Computed values

In experiments on undoped GaS (P63/mmc), the band gap is 2.5 eV. HSE06 predicts that sulfur-site vanadium in 2H-GaS (1 out of 16) (remark: doubtful: the moment doesn't fit the electron count, so bands are partly filled on this k-mesh) has a calculated largest eigenvalue gap in the neighborhood of the Fermi level of 0.525 eV, a calculated HOMO-LUMO gap of 0.000 eV, a total spin magnetic moment of the cell of 3.5 μ_B and a maximum local spin moment of 2.870 μ_B. LDA predicts that Zn4SSe2Te in R3m has a calculated largest eigenvalue gap in the neighborhood of the Fermi level of 0.218 eV and a calculated HOMO-LUMO gap of 0.218 eV. HSE06 predicts that a neutral oxygen-site vacancy (2-fold site) in glaserite-type Rb$_{3}$NaRu$_{2}$O$_{8}$ (cell size N$_{atoms}$ = 42) has a calculated largest eigenvalue gap in the neighborhood of the Fermi level of 2.366 eV, a calculated HOMO-LUMO gap of 2.366 eV, a total spin magnetic moment of the cell of 12 μ_B and a maximum local spin moment of 1.037 μ_B. As measured, Cu3PSe4 (Pmn21) has a band gap of 1.35 eV (optical band gap). rMGGAC predicts that orthorhombic Cu$_{3}$PSe$_{4}$ in Pmn2$_{1}$ has a calculated largest eigenvalue gap in the neighborhood of the Fermi level of 0.493 eV and a calculated HOMO-LUMO gap of 0.493 eV.